Simulation summary

| Compound | Symmetry | System | Theory | Result | measured |
|---|---|---|---|---|---|
| Mn3FeCo4P4 | Pm | - | PBE | net magnetization 0.92 μB per atom | - |
| anti-PbO-type cobalt monoselenide | - | - | r²SCAN | volume 19.3 Å3/atom | CoSe (P63/mmc): volume 15.12 Å³/atom (diffraction) |
| Li3Ge | Fm-3m | - | PBE | crystal density 2.58 g cm⁻³; decomposition energy (negative if stable) 20 meV per atom; cohesive energy of the solid 2.47 eV per atom; density of states at the Fermi level 0.33 per eV per atom | - |
| SrSn2As2 | R-3m | - | HSE06 | formation enthalpy -0.58 eV per atom | - |
| Lu3CuZn2In3H | P-6 | spin polarisation off | r²SCAN | formation enthalpy -0.47 eV per atom | - |
| Mn2VO4 | Pna21 | - | r2SCAN+U | theoretical E_g 0.79 eV | - |
| Rb2NiP2 | Immm | - | r²SCAN | crystal density 3.60 g cm⁻³; decomposition energy (negative if stable) 74 meV per atom; cohesive energy of the solid 3.08 eV per atom; density of states at the Fermi level 0.31 per eV per atom | - |
| HfFeGe | P-62m | - | r²SCAN | crystal density 10.90 g cm⁻³; cohesive energy of the solid 5.51 eV per atom; density of states at the Fermi level 0.35 per eV per atom | - |
| ScFe2Si2 | I4/mmm | no spin | r²SCAN | crystal density 5.15 g cm⁻³; cohesive energy of the solid 4.96 eV per atom; density of states at the Fermi level 0.846 per eV per atom | - |
| K2CrCl4 (potassium tetrachlorochromate(II)) | P21/c | - | r2SCAN+rVV10 | net magnetization 0.00 μB per atom | - |
| Mn2Co3Ga | P-3m1 | - | r²SCAN | formation enthalpy -0.18 eV per atom | - |
| LiYP2Se6 | P-31c | - | HSEsol | volume 25.6 Å3/atom | - |
| Na2Li6PtO6 | R-3 | - | HSE06 | theoretical E_g 3.80 eV | - |
| Rb3As | P63/mmc | - | r2SCAN+rVV10 | bulk modulus B_0 13 GPa | - |
| CaB2C2 | I4/mcm | - | r²SCAN | crystal density 2.68 g cm⁻³; decomposition energy (negative if stable) 11 meV per atom; cohesive energy of the solid 6.36 eV per atom; density of states at the Fermi level 0.024 per eV per atom | - |
| Ba3Pd2Bi12 | I4/mmm | - | PBE | crystal density 9.34 g cm⁻³; decomposition energy (negative if stable) 78 meV per atom; cohesive energy of the solid 2.91 eV per atom; density of states at the Fermi level 0.57 per eV per atom | - |
| Ti2GeO6 | C2 | - | HSE06 | volume 21.9 Å3/atom | - |
| BaAu2 | Fd-3m | - | PBE | net magnetization 0.00 μB per atom | - |
| spinel magnesium scandium sulfide | - | - | r²SCAN | bulk modulus B_0 76 GPa | - |
| Na3Cr2O4F | R3m | - | PBE | formation enthalpy -2.04 eV per atom | - |
| PtRuP2S2 | P21 | - | PBE | volume 15.6 Å3/atom | - |
| Tl5Pd2F13 | Cmmm | - | r²SCAN | formation enthalpy -1.84 eV per atom | - |
| KTaSe2 | P63/mmc | - | r²SCAN | bulk modulus B_0 67 GPa | - |
| BaReO4Cl | I-4 | - | r²SCAN | crystal density 4.67 g cm⁻³; decomposition energy (negative if stable) 127 meV per atom; cohesive energy of the solid 5.44 eV per atom | - |